Computed values

Within GGA-PBEsol, CdS (P3121) (remark: doubtful: the cell's symmetry or starting geometry may have kept it from a lower structure; without LO-TO splitting) is found to have a highest-frequency Γ mode without LO–TO splitting of 294 cm^-1. As measured, CdS (F-43m) has a highest zone-centre phonon of 246 cm⁻¹ (film, 4.1 nm, 100 K, in situ resonant Raman). HfV3Si2C2 (P3m1) was studied in GGA-PBEsol, where its lowest ω_opt(Γ) (< 0 if imaginary) equals 106.4 cm^-1, its phonon contribution to the basal-plane electrical resistivity at 300 K equals 29.11 μΩ cm, its ρc (phonon-limited, 300 K) equals 74.12 μΩ cm, its electron-phonon coupling constant λ equals 0.501 and its electronic MFP λe (T = 300 K) equals 5.674 nm. Ca₆SnS₈ (Fm3̄m, #225) was studied in GGA-PBEsol (remark: doubtful), where its εs equals 11.3. Cu3Au-type PdCu₃ (under 3 GPa) was studied in r²SCAN, where its density of electronic states g(E) within roughly 0.2 eV on either side of the Fermi level equals 0.360 states/eV per atom and its Fermi-surface average of vF equals 7.371 10⁵ m/s.